How well do first-principles methods describe FeCo2Al (Fm-3m)?

Lattice constant a: calculated: DFT (PBEsol) 5.625 Å; DFT (PBE) 5.698 Å; r2SCAN meta-GGA 5.657 Å | expt.: 5.73 Å (298 K); 5.74 Å; 5.731 Å (polycrystal, XRD)
Net moment: calculated: PBE+rVV10L 1.246 μB/atom; SCAN 1.249 μB/atom; HSE06 hybrid DFT 1.252 μB/atom; PBE+D2 1.241 μB/atom; vdW-DF-cx 1.241 μB/atom; DFT (PBEsol) 1.234 μB/atom; optB88-vdW 1.234 μB/atom; r2SCAN meta-GGA 1.255 μB/atom; revTPSS 1.249 μB/atom; HISS 1.29 μB/atom; DFT-LDA 1.209 μB/atom; AM05 1.228 μB/atom; rMS-RPBEl 1.25 μB/atom; DFT (PBE) 1.245 μB/atom | expt.: 1.32 μB (saturation moment per atom, L2_1, 4 K)